{"formula": "kotulskite (PdTe)", "sg": "P63/mmc", "case": "-0.5% biaxial strain in the (0001) plane", "expt.": "unstrained PdTe (NiAs type, P63/mmc): band gap 0 eV (a metal, no gap)", "xc": "N12", "theoretical band-gap energy [eV]": 0.00}
{"formula": "CsKLi2Sn2S4", "sg": "Cm, No. 8", "xc": "PBE0", "theoretical band-gap energy [eV]": 2.80}
{"formula": "Na3MnH6", "sg": "R-3", "case": "-3.6% biaxial strain in the (11-20) plane, other dimensions held", "xc": "HSE06", "theoretical band-gap energy [eV]": 2.51}
{"formula": "GaAl3P3As", "sg": "P3m1, No. 156", "xc": "DD-RSH-CAM", "theoretical band-gap energy [eV]": 2.39}
{"formula": "LiNi2Si", "sg": "Fm-3m, No. 225", "xc": "HSE12s+SOC", "theoretical band-gap energy [eV]": 0.00}
{"formula": "V2NiSi2", "sg": "Immm, No. 71", "xc": "LDA", "theoretical band-gap energy [eV]": 0.00}
{"formula": "AlGaN2", "sg": "P3m1, No. 156", "case": "superlattice with 3/3 periodicity", "xc": "DD-RSH-CAM", "theoretical band-gap energy [eV]": 4.69}
{"formula": "SrAl2P2", "sg": "P63/mmc", "xc": "PBEsol+D3", "remark": "doubtful: the gap is so narrow that the bands may be crossed or inverted", "theoretical band-gap energy [eV]": 0.05}
{"formula": "Nb2GaC MAX phase", "sg": "P63/mmc", "case": "+1.6% biaxial strain in the (10-10) plane", "xc": "r2SCAN+D3(BJ)-ATM", "theoretical band-gap energy [eV]": 0.00}
{"formula": "Mg4RhNi", "sg": "I422, No. 97", "xc": "HSE12s", "theoretical band-gap energy [eV]": 0.00}
{"formula": "KAuSe2", "sg": "P4/mbm, No. 127", "case": "biaxially strained by -3% in the (100) plane", "xc": "HISS", "theoretical band-gap energy [eV]": 2.13}
{"formula": "B2 VRu", "sg": "Pm-3m, No. 221", "expt.": "band gap 0 eV (CsCl type, a metal, no gap)", "xc": "revTPSS", "theoretical band-gap energy [eV]": 0.00}
{"formula": "AgCuZn2", "sg": "P4/mmm, No. 123", "xc": "SCAN", "theoretical band-gap energy [eV]": 0.00}
{"formula": "In2Ga2NAs3", "sg": "P3m1, No. 156", "xc": "PBEsol", "theoretical band-gap energy [eV]": 0.00}
{"formula": "TiSi2C3", "sg": "P3m1, No. 156", "case": "-3% [0001] uniaxial strain", "xc": "GW (G0W0@r2SCAN)", "theoretical band-gap energy [eV]": 1.86}
{"formula": "SrC2", "sg": "C2/m, No. 12", "xc": "PBEsol", "theoretical band-gap energy [eV]": 2.26}
{"formula": "Sn3S2Se4", "sg": "P-3m1, No. 164", "case": "under biaxial strain of +4.5% in the (0001) plane, other dimensions fixed", "xc": "HSE06+D3", "theoretical band-gap energy [eV]": 1.50}
{"formula": "Ru2CoAl4", "sg": "R-3m", "xc": "r2SCAN+rVV10", "theoretical band-gap energy [eV]": 0.00}
{"formula": "Cs3RbAu2As2", "sg": "Pm, No. 6", "xc": "r2SCAN", "theoretical band-gap energy [eV]": 1.06}
{"formula": "B2 RuAl", "sg": "Pm-3m", "expt.": "band gap 0 eV (metallic, no gap)", "xc": "vdW-DF-cx", "theoretical band-gap energy [eV]": 0.00}
{"formula": "Pt4S3Se5", "sg": "P3m1, No. 156", "xc": "r2SCAN", "remark": "doubtful: the gap is so narrow that the bands may be crossed or inverted", "theoretical band-gap energy [eV]": 0.07}
{"formula": "SrHfF6", "sg": "Fm-3m, No. 225", "case": "initially in the Fm-3m phase", "xc": "HSE06", "theoretical band-gap energy [eV]": 9.28}
{"formula": "FeB2", "sg": "Pnma, No. 62", "case": "at a pressure of 20 GPa", "xc": "PBE0", "theoretical band-gap energy [eV]": 1.86}
{"formula": "CdIn2SiO6", "sg": "R3, No. 146", "xc": "DD-RSH-CAM", "theoretical band-gap energy [eV]": 4.33}
{"formula": "NaSr2CsCl6", "sg": "R3, No. 146", "xc": "PBEsol", "theoretical band-gap energy [eV]": 5.08}
{"formula": "HfAl2Si", "sg": "I-4m2", "xc": "PBEsol+SOC", "theoretical band-gap energy [eV]": 0.00}
{"formula": "Rb4HCl3", "sg": "Cmmm, No. 65", "case": "at a pressure of 4 GPa", "xc": "HSE06", "theoretical band-gap energy [eV]": 5.30}
{"formula": "Pb3GeO6", "sg": "R-3, No. 148", "case": "cell parameters taken from Pb3SnO6", "xc": "LDA", "theoretical band-gap energy [eV]": 0.34}
{"formula": "In3AlS6", "sg": "Cm, No. 8", "case": "at a pressure of 6 GPa", "xc": "DD-RSH-CAM", "remark": "doubtful: the cell's symmetry or starting geometry may have kept it from a lower structure", "theoretical band-gap energy [eV]": 1.34}
{"formula": "Y4Cu4O4SSe3", "sg": "P4mm, No. 99", "xc": "HSE06", "theoretical band-gap energy [eV]": 2.67}
{"formula": "Ga5Al2NAs6", "sg": "R3m, No. 160", "xc": "HSE06", "theoretical band-gap energy [eV]": 0.00}
{"formula": "Mg3Zn5O8", "sg": "P3m1, No. 156", "xc": "HSE06", "theoretical band-gap energy [eV]": 3.09}